DFT results

## GeSi3 (P3m1), -3% isotropic strain within the (0001) plane
Tersoff (force field) results
volume: 19.7 Å³ per atom

## α-LiAlO2, uniaxially strained by +1% along [0001]
rigid-ion Morse (force field) results
volume: 8.0 Å³ per atom
experiment: unstrained LiAlO2 (P41212): volume = 10.52 Å³/atom (diffraction)

## Ta2W3N5 (P-6m2), +1.6% isotropic strain within the (0001) plane
PET-OMAD-S (machine-learned potential) results
volume: 10.5 Å³ per atom

## LiMn2Se4 (Fd-3m)
PBE results
volume: 21.1 Å³ per atom

## FePt2Ni (Pmmm), uniaxially strained by -1.2% along [001]
PBEsol results
volume: 13.0 Å³ per atom

## CaSn3Se2S2 (P4/mmm), +2% isotropic strain within the (001) plane
LDA results
volume: 25.1 Å³ per atom

## Mn3Fe5 (Cmm2)
PBEsol results
volume: 10.8 Å³ per atom

## W3MoS8 (P-6m2), -1.2% isotropic strain within the (0001) plane
PBE+D3(BJ) results
volume: 17.0 Å³ per atom